{"compound": "tetragonal V₅B₂Si", "space_group": "I4/mcm", "method": "PET-OMAD-S (machine-learned potential)", "atomic volume [Å3/atom]": 10.9, "expt.": "volume 11.38 Å³/atom (diffraction)"}
{"compound": "anti-CdCl2-type cesium oxide", "method": "r2SCAN meta-GGA", "atomic volume [Å3/atom]": 34.4, "expt.": "volume 33.10 Å³/atom (diffraction)"}
{"compound": "monoclinic zinc metastannate (ZnSnO₃)", "space_group": "C2/m", "method": "PBE+D3", "atomic volume [Å3/atom]": 12.7}
{"compound": "orthorhombic ZrGaH₃", "space_group": "Cmcm", "method": "GGA-PBEsol", "atomic volume [Å3/atom]": 10.1}
{"compound": "hexagonal Mg₅Zn", "space_group": "P6̄2m", "method": "GGA-PBEsol", "atomic volume [Å3/atom]": 20.6}
{"compound": "monoclinic B₂NP", "space_group": "Cm", "method": "GGA-PBEsol", "atomic volume [Å3/atom]": 8.6}
{"compound": "monoclinic In₃GaSe₃S", "space_group": "Pm", "method": "PET-OMat-S+D3(BJ) (machine-learned potential)", "atomic volume [Å3/atom]": 27.3}
{"compound": "CdI2-type iron(II) bromide", "space_group": "P3̄m1", "method": "r²SCAN+rVV10", "atomic volume [Å3/atom]": 24.6, "expt.": "volume 25.63 Å³/atom (293 K, diffraction)"}